Simulation summary

vdW-DF3-opt1 gives cubic LiMgPbPt in #216 a volume of 18 Å³/atom. r²SCAN predicts that trigonal MgPbSe3Zn in #156 has a volume of 23 Å³/atom. MS2 predicts that cubic As4Sn3 in #215 (pressurized to 3 GPa) has a volume of 26 Å³/atom. PBEsol gives tetragonal FeRu2Ti3 in #123 (pressurized to 6 GPa) a volume of 13 Å³/atom. In experiments on LaBr3 (P63/m), the volume is 30.98 Å³/atom (diffraction). rVV10 predicts that rhombohedral lanthanum tribromide in #148 has a volume of 39 Å³/atom. PBEsol gives cubic BaRhSi in #198 (biaxial ε_∥ = -2%, (110) plane) a volume of 23 Å³/atom. r²SCAN gives trigonal CN3Nb3Ti in #156 (biaxial ε_∥ = +1.6%, (0001) plane) a volume of 11 Å³/atom. r2SCAN+D3(BJ) gives orthorhombic Nb3S8Ta in #44 (pressurized to 4.5 GPa) a volume of 18 Å³/atom. PET-OMAD-S (machine-learned potential) gives orthorhombic Cd2LaRh in #63 (uniaxial strain ε = +3% along [010]) (remark: doubtful: it relaxed to a cell whose proportions differ from the given one's by over 8%) a volume of 22 Å³/atom. r²SCAN gives Nb3Co4Al in P4/mmm a volume of 13 Å³/atom. PBEsol gives Ti4PtGa in I422 a volume of 16 Å³/atom. In the lab, AgCd2GaS4 (Pmn21) shows a volume of 23.30 Å³/atom (293 K, diffraction). HSE06 gives tetragonal AgCd2GaS4 in #121 a volume of 24 Å³/atom. r²SCAN gives hexagonal CNb2Si in #194 a volume of 14 Å³/atom. When unstrained ZrTe (P-6m2) is measured, the volume is 23.68 Å³/atom (diffraction). r2SCAN-L gives ZrTe in P-6m2 (-2.4% uniaxial strain along [11-20]) a volume of 24 Å³/atom. PBEsol predicts that triclinic Ag4CdHgS4Se4Sn2 in #1 (pressurized to 1 GPa) has a volume of 25 Å³/atom. PBEsol predicts that monoclinic Hf3O11Sr4Ti in #6 has a volume of 14 Å³/atom. In the lab, CCl3F3Si (C2/m) at ambient pressure shows a volume of 21.24 Å³/atom (diffraction). PET-MAD-S 1.6+D3(BJ) (machine-learned potential) gives monoclinic CCl3F3Si in #12 (pressurized to 1.5 GPa) a volume of 18 Å³/atom. SOGGA11 predicts that cubic Ba2CuO6U in #225 has a volume of 15 Å³/atom. PBEsol gives trigonal C2CrMo2N2Nb in #164 (uniaxial strain ε = +3% along [11-20]) a volume of 10 Å³/atom. r2SCAN+rVV10 predicts that rhombohedral Cu3Mo3Rh2 in #155 has a volume of 14 Å³/atom. Measurements on HgF2 (Fm-3m) find a volume of 14.17 Å³/atom (diffraction). LDA gives HgF2 in Pnma a volume of 12 Å³/atom. r²SCAN predicts that monoclinic Ni3P4PdTi2Zr in #6 (biaxial ε_∥ = +1.5%, (001) plane) has a volume of 14 Å³/atom. PBEsol predicts that Pb2H3I in P-3m1 has a volume of 18 Å³/atom. SevenNet-0 (machine-learned potential) gives orthorhombic B2CoFe2 in #71 (pressurized to 5 GPa) a volume of 9 Å³/atom. PBEsol predicts that monoclinic AuCuK2Se2 in #12 (biaxial ε_∥ = +0.75%, (010) plane) has a volume of 31 Å³/atom. PBEsol predicts that tetragonal AgCo6Ni in #123 (pressurized to 6 GPa) has a volume of 11 Å³/atom. r²SCAN gives monoclinic Ba3P4Sb2 in #15 a volume of 32 Å³/atom. PET-MAD-S 1.6 (machine-learned potential) gives trigonal Al3AsInSb3 in #156 a volume of 29 Å³/atom. SevenNet-l3i5 (machine-learned potential) predicts that Ca4SnGeS6 in C2/m has a volume of 23 Å³/atom. r²SCAN gives orthorhombic NiRu5W2 in #38 a volume of 14 Å³/atom. r2SCAN+D3(BJ) predicts that Ti2HfMoC4 in C2/m has a volume of 11 Å³/atom. r²SCAN predicts that tetragonal LaO4SrV in #107 has a volume of 13 Å³/atom.